Computed values

GeSe, 2D sheet, biaxially strained in plane by +0.75%
functional: HSEsol
computed smallest valence-to-conduction band gap at the same k-point: 1.410 eV

Sr2SnTiO6 (I4/m)
functional: WC
computed smallest valence-to-conduction band gap at the same k-point: 3.048 eV

NaCl-type BaSe
functional: GW (G0W0@LDA)
computed smallest valence-to-conduction band gap at the same k-point: 3.078 eV
observed: smallest direct gap 3.66 eV (NaCl structure, 2 K, at X)

monoclinic LiO2Y (P2_1/c, monoclinic), ε_biax = +2.4% in the (001) plane, all other strains zero
functional: DFT (PBE)
computed smallest valence-to-conduction band gap at the same k-point: 4.016 eV

AsGa2In2P3 (R3m, rhombohedral), +3% strain applied along the [0001] axis
functional: hybrid DFT (HSE06)
computed smallest valence-to-conduction band gap at the same k-point: 0.764 eV

Al2AsP (P3m1, trigonal)
functional: GW (G0W0@PBE)
computed smallest valence-to-conduction band gap at the same k-point: 2.888 eV

Al2LaO6Y (R32, rhombohedral), ε_biax = +2.4% in the (0001) plane, all other strains zero
functional: PBE0@PBE
computed smallest valence-to-conduction band gap at the same k-point: 7.508 eV

Al2GaInO6 (R3, rhombohedral), ε_biax = +1.6% in the (0001) plane, all other strains zero
functional: HSE06@PBE
computed smallest valence-to-conduction band gap at the same k-point: 4.241 eV

AsNaSeTe (P3m1, trigonal)
functional: AM05
computed smallest valence-to-conduction band gap at the same k-point: 0.676 eV

O4TiZr (P-4m2, tetragonal), under an applied pressure of 4 GPa
functional: DFT (PBE)
computed smallest valence-to-conduction band gap at the same k-point: 2.421 eV
observed: O4TiZr (alloy, Pbcn) at ambient pressure: band gap 3.65 eV (diffuse reflectance at room temperature)

CrLa2O6 (I-42m, tetragonal), under biaxial strain of -0.5% in the (001) plane
functional: DFT (PBE)
computed smallest valence-to-conduction band gap at the same k-point: 2.486 eV
observed: unstrained CrLa2O6 (C2/c): band gap 2.39 eV (powder, diffuse reflectance absorption edge)

Al3GaS6 (R3, rhombohedral), +1.5% strain applied along the [0001] axis
functional: GW (G0W0@PBE)
computed smallest valence-to-conduction band gap at the same k-point: 2.950 eV

HfMgO3 (P4mm, tetragonal), fixed MgTiO3 cell
functional: hybrid DFT (HSE06)
computed smallest valence-to-conduction band gap at the same k-point: 4.165 eV

H2LiN (Pccn, orthorhombic)
functional: r2SCAN+D3(BJ)
computed smallest valence-to-conduction band gap at the same k-point: 3.805 eV

Ge3Si13 (Pm), -0.75% biaxial strain in the (001) plane
functional: GFN1-xTB (tight binding)
computed smallest valence-to-conduction band gap at the same k-point: 0.310 eV

Ba2O6SnTi (Pmm2, orthorhombic)
functional: GW (G0W0@PBE)
computed smallest valence-to-conduction band gap at the same k-point: 3.642 eV